## Er3Ru2Ge2Si(010) [Cmcm, #63]
RPBE results
adsorption energy of atomic nitrogen at the GGA-RPBE level: -1.14 eV

## ScCo2Si [Cmcm]
r2SCAN results
net magnetic moment μ: 0.00 Bohr magnetons per atom

## Sc7IrMo8O32 [C2/m]
r2SCAN results
incompressibility: 222 GPa

## trirutile-type MgTa2O6
HSE06 results
average volume per atom: 11.4 A^3/atom
measured: volume 11.38 Å³/atom (diffraction)

## Ti4C3Bi [P63/mmc, #194]
r2SCAN results
heat of formation: -0.78 eV/atom

## LaY3Hf2Ta2N10 [Pm, #6]
r2SCAN results
formation energy ΔEcp relative to the most competing phases: 25 meV per atom

## Pt2AuSe6 [R-3, #148]
a learned potential, on a structure that the potential relaxed and DFT didn't results
MLIP-relaxed volume (no DFT relaxation): 19.90 A^3/atom
ΔEf with both energy and relaxation from an ML potential instead of DFT: -0.228 eV/atom
ML-potential decomposition energy (negative if stable, structure relaxed by the potential and not by DFT): 55 meV per atom

## CaPd3N(111) [Pm-3m, #221]
r2SCAN results
vacuum work function: 3.98 eV

## anticotunnite Na2S
r2SCAN results
average volume per atom: 21.1 A^3/atom
measured: Na2S (Fm-3m): volume 23.39 Å³/atom (diffraction)

## ScV5C5 [P2/m]
r2SCAN results
incompressibility: 221 GPa

## Ti5V2B6C3 [Cmmm]
r2SCAN results
calculated bandgap energy: 0.00 eV

## MnNi6Ge6 [P6/mmm, #191]
r2SCAN results
average volume per atom: 13.0 A^3/atom

## LiCuGaAlS4 [I-4, #82]
r2SCAN results
average volume per atom: 19.1 A^3/atom

## Y2Sc4WN8(001) [C2/m, #12]
r2SCAN results
surface energy per unit area: 1.12 J m-2

## Al2CS [P-4m2, #115]
r2SCAN results
shear modulus: 75 GPa

## TlAsO4 [Cmcm], (112) surface
r2SCAN+rVV10 results
ionization potential (IP): 7.83 eV

## Cs2Rb2PdTe2Cl2 [Cmmm, #65]
r2SCAN+rVV10 results
average volume per atom: 34.3 A^3/atom

## Na3LiBi4Se8 [R-3m, #166]
r2SCAN+rVV10 results
mass density: 6.21 g/cm^3
formation energy ΔEcp relative to the most competing phases: 6 meV per atom
cohesive energy Ec: 3.15 eV/atom

## Na2TlHf6N9 [P-31m, #162]
PBEsol results
mass density: 10.14 g/cm^3
formation energy ΔEcp relative to the most competing phases: 65 meV per atom

## AlSi2S [P-3m1, #164]
HSE06 results
average volume per atom: 22.3 A^3/atom

## ZrP2 [Pnma, #62]
r2SCAN results
shear modulus: 85 GPa
Young's modulus of elasticity: 210 GPa

## calcium ferrite-type NaScTiO4
r2SCAN results
net magnetic moment μ: 0.00 Bohr magnetons per atom

## LaV3O9 [P63/m, #176]
r2SCAN results
average volume per atom: 16.5 A^3/atom

## Mn3CoAs4(10-11) [P-3m1, #164]
r2SCAN results
vacuum work function: 4.81 eV

## BiAsO4 [I41/amd, #141]
an optimally tuned hybrid (PBE-based) results
tuned percentage of short-range HF exchange: 25.8 %
Wannier spread Ω of the orbital used for tuning: 0.91 Å²

## Mg3ZnTe4 [P-43m, #215]
HSE06 results
calculated Eg^dir: 2.82 eV

## MgIn2SiP4 [Pc]
r2SCAN+rVV10 results
mass density: 3.66 g/cm^3
formation energy ΔEcp relative to the most competing phases: 10 meV per atom
cohesive energy Ec: 3.69 eV/atom

## KSr4GaAs2Te3(130) [P42/m, #84]
r2SCAN+rVV10 results
surface energy per unit area: 0.49 J m-2

## K3TeI [R3c]
r2SCAN+rVV10 results
mass density: 2.46 g/cm^3
cohesive energy Ec: 2.65 eV/atom

## Li2MgZnP2 [I-42d, #122]
HSE06 with spin-orbit coupling results
calculated bandgap energy: 1.97 eV

## TaPt(211) [P4/mmm, #123]
r2SCAN results
surface energy per unit area: 2.76 J m-2

## LiHgZn3InS6 [Pm, #6]
HSE06 results
calculated Eg^dir: 2.48 eV
calculated band gap in the presence of spin-orbit coupling: 2.47 eV